SrPbSe2 (space group #123)
functional: GGA-PBEsol
Hill shear modulus: 26.69 GPa
polycrystalline Young's modulus (Hill): 67.72 GPa
maximum zone-centre vibrational frequency of the computational cell: 155.4 cm^-1
Hill-averaged Poisson ratio: 0.269
longitudinal sound velocity vl (polycrystalline): 3.617 km/s
transverse elastic wave velocity in the polycrystal: 2.034 km/s

magnesite (MgCO3) (space group #167), -0.8% isotropic strain within the (10-10) plane
functional: PET-MAD-S 1.6 (machine-learned potential)
strain-induced change in total energy: 0.833 meV/atom
mean biaxial stress (tension positive): -1.846 GPa

SnZnO2 (space group I-42d)
functional: r²SCAN
hole conductivity effective mass (directional harmonic mean): 1.321 m_0

rhombohedral Al4C3, under 4 GPa pressure
functional: GGA-PBEsol
relative change in volume ΔV/V0: -2.286 %

TaTiMo2 (space group Fm-3m)
functional: GGA-PBEsol
volumetric mass density: 11.03 g/cm^3
average nearest-neighbor distance: 2.740 angstrom
a-axis length: 6.327 angstrom
average of the 8 shortest interatomic distances from the Ti site: 2.740 angstrom

InP, under 6 GPa pressure
functional: Vashishta (force field)
V/N: 23.6 Å^3/atom
lab value: InP (F-43m) at ambient pressure: volume 25.41 Å³/atom (diffraction)

α-GeTe (space group #160), -1% isotropic strain within the (0001) plane
functional: PW91
hole conductivity effective mass (directional harmonic mean): 0.206 m_0
strain-induced change in total energy: 1.611 meV/atom
mean biaxial stress (tension positive): -0.905 GPa
lab value: GeTe (R3m): hole mass 0.3 m_e (2e+20 carriers per cm³, density-of-states)

rock-salt MgSe (space group Fm-3m)
functional: revPBE
bulk modulus K: 57 GPa
lab value: bulk modulus 62.8 GPa (powder, energy-dispersive X-ray diffraction under pressure)

Al2PAs (space group #156), +1.2% isotropic strain within the (11-20) plane
functional: GGA-PBEsol
remark: doubtful
electron effective mass m*: 0.32 m_0

AlZrC2 (space group #166)
functional: GGA-PBE
ΔEf: -0.08 eV per atom

hexagonal InGaO3 (space group P63/mmc), +1.6% uniaxial strain along [0001], other dimensions held
functional: PET-OMat-S (machine-learned potential)
lowest optical phonon frequency at Γ (imaginary shown as negative): 79.44 cm^-1

cubic SrF2, -1.2% isotropic strain within the (001) plane
functional: GGA-PBEsol
remark: without LO-TO splitting
ω_max(Γ): 296 cm^-1
lab value: unstrained SrF2 (fluorite, Fm-3m): highest zone-centre phonon 383 cm⁻¹ (300 K)

HfNbTiN3 (space group #107)
functional: PET-OMat-S (machine-learned potential)
remark: without LO-TO splitting
ω_max(Γ): 632 cm^-1

Cd2STe (space group #115), +0.75% isotropic strain within the (001) plane
functional: PET-OMat-S (machine-learned potential)
V/N: 31.1 Å^3/atom

B1 ScN
functional: GGA-PBE
bulk modulus K: 202 GPa
lab value: bulk modulus 221 GPa (powder, synchrotron XRD in a diamond anvil cell to 53.9 GPa)

B2 LuAu
functional: GGA-PBE
density of states within about 0.2 eV of the Fermi energy: 0.472 states/eV per atom
average Fermi velocity: 7.187 10⁵ m/s
direction-averaged ωp: 5.889 eV
ρ0λ averaged over transport directions: 11.46 10⁻¹⁶ Ω m²

AlB2-type LuB2
functional: PET-OMAD-S (machine-learned potential)
C44: 148.7 GPa
Hill-averaged Poisson ratio: 0.197
longitudinal sound velocity vl (polycrystalline): 5.998 km/s
transverse elastic wave velocity in the polycrystal: 3.684 km/s
Debye temperature from elastic constants: 545.5 K

Be (space group #194), under uniaxial strain of -2.4% in the [0001] direction
functional: r²SCAN
ρ0λ along c: 22.01 10⁻¹⁶ Ω m²
applied uniaxial stress (σ > 0 for tension): -9.726 GPa

Li3Si (space group #221)
functional: GGA-PBEsol
density of states within about 0.2 eV of the Fermi energy: 0.518 states/eV per atom
average Fermi velocity: 6.463 10⁵ m/s
direction-averaged ωp: 6.887 eV
ρ0λ averaged over transport directions: 8.147 10⁻¹⁶ Ω m²

Hf2Ge (space group #140), under 3 GPa pressure
functional: GGA-PBEsol
a-axis length: 6.501 angstrom
length of lattice vector c: 5.227 angstrom
volumetric mass density: 12.92 g/cm^3
average nearest-neighbor distance: 2.726 angstrom
d_min(Hf–first shell): 2.783 angstrom
largest Hf–ligand distance in the first coordination shell: 3.475 angstrom
lab value: Hf2Ge (I4/mcm) at ambient pressure: a = 6.595 Å (polycrystal, powder X-ray diffraction)

Mo2AsP (space group #187)
functional: PET-OMAD-S (machine-learned potential)
remark: without LO-TO splitting
ω_max(Γ): 416 cm^-1

rutile SnO2 (space group P42/mnm), +0.75% biaxial strain in the (001) plane
functional: HSE
calculated bandgap energy: 2.55 eV
lab value: unstrained SnO2 (P42/mnm): band gap 3.6 eV (bulk)

AlN
functional: GGA-PBEsol
lowest optical phonon frequency at Γ (imaginary shown as negative): 233.4 cm^-1
isotropic average of the lattice thermal conductivity tensor at room temperature: 311.0 W/m-K
lattice contribution to the thermal conductivity normal to the c axis at room temperature: 320.5 W/m-K
c-axis κ_lat at room temperature: 292.0 W/m-K
orientation-averaged phonon thermal conductivity at room temperature for isotopically pure material: 311.4 W/m-K
lab value: thermal conductivity 2.5 W/(cm K) (wurtzite, single crystal, 300 K), thermal conductivity 180 W/(m K) (ceramic, sintered), thermal conductivity 180 W/(m K) (wurtzite, ceramic)

LaZn (space group #221)
functional: LDA
ΔEf: -0.26 eV per atom
lab value: formation enthalpy -60 kJ/mol, or -0.311 eV per atom (give or take 0.053, at 298 K, by solution calorimetry in tin)

B2 MoW
functional: LAK
V/N: 16.4 Å^3/atom

CaBa3 (space group #221)
functional: GGA-PBEsol
density of states within about 0.2 eV of the Fermi energy: 1.940 states/eV per atom
C11: 8.56 GPa
C12: 9.90 GPa
C44: 9.79 GPa

TaW3 (space group #221), same cell size and shape as TaCo3
functional: GGA-PBEsol
lowest optical phonon frequency at Γ (imaginary shown as negative): 206.3 cm^-1

Si, under 4 GPa pressure
functional: GGA-PBEsol
remark: without LO-TO splitting
ω_max(Γ): 530 cm^-1
lab value: Si (Fd-3m) at ambient pressure: highest zone-centre phonon 520 cm⁻¹ (Raman scattering)

half-Heusler MgNiSb
functional: WC
density of states within about 0.2 eV of the Fermi energy: 0.474 states/eV per atom
average Fermi velocity: 6.826 10⁵ m/s

HgGa2Se4 (space group I-4), on the lattice of HgGa2S4
functional: GGA-PBEsol
hole conductivity effective mass (directional harmonic mean): 0.181 m_0

InAlP2 (space group #156), -1.6% isotropic strain within the (0001) plane
functional: MACE-MPA-0 (machine-learned potential)
strain-induced change in total energy: 6.658 meV/atom
mean biaxial stress (tension positive): -2.879 GPa

NaCl-type CaSe
functional: LDA
V/N: 24.4 Å^3/atom